{"formula": "Co4N", "sg": "Pm-3m", "case": "spins ferromagnetic", "xc": "r²SCAN", "calculated band-gap energy [eV]": 0.00}
{"formula": "Ce2TiO6 (cerium titanium oxide)", "sg": "No. 164", "xc": "PBEsol", "calculated band-gap energy [eV]": 1.09}
{"formula": "MoFeNi2P2 (molybdenum iron nickel phosphide)", "sg": "No. 38", "case": "+2% (001) biaxial strain", "xc": "PBE", "calculated band-gap energy [eV]": 0.00}
{"formula": "Cs3AuSe (cesium gold selenide)", "sg": "No. 194", "xc": "PBEsol+D3", "calculated band-gap energy [eV]": 1.76}
{"formula": "CdTeMoO6", "sg": "No. 113", "case": "+2% (001) biaxial strain", "xc": "HSE06@PBE", "calculated band-gap energy [eV]": 4.75, "experiment": "unstrained CdTeMoO6 (tetragonal, P-421m): band gap = 3.59 eV"}
{"formula": "ZnMgO2", "sg": "P4/nmm", "xc": "AM05", "remark": "doubtful: it relaxed to a cell whose proportions differ from the given one's by over 8%", "calculated band-gap energy [eV]": 0.99, "experiment": "ZnMgO2 (alloy, P63mc): band gap = 4.5 eV (film)"}
{"formula": "TiTaAlC (titanium tantalum aluminum carbide)", "sg": "No. 164", "case": "0% unlike-species pairs, P-3m1 ordering", "xc": "r²SCAN", "calculated band-gap energy [eV]": 0.00}
{"formula": "Nb6AsP5", "sg": "C2", "case": "+2% uniaxial strain along [100]", "xc": "LAK", "calculated band-gap energy [eV]": 0.00}
{"formula": "YGaAl2N4 (yttrium gallium aluminum nitride)", "sg": "No. 111", "case": "lattice fixed to that of ScGaAl2N4", "xc": "revPBE", "calculated band-gap energy [eV]": 2.09}
{"formula": "ordered Sn0.5Ge0.5", "sg": "No. 69", "xc": "LAK", "calculated band-gap energy [eV]": 0.00}
{"formula": "SnSi3C2Ge2", "sg": "Cmm2", "xc": "r²SCAN", "calculated band-gap energy [eV]": 0.00}
{"formula": "Ge", "sg": "R-3", "case": "at 8 GPa", "xc": "rSCAN", "calculated band-gap energy [eV]": 0.00}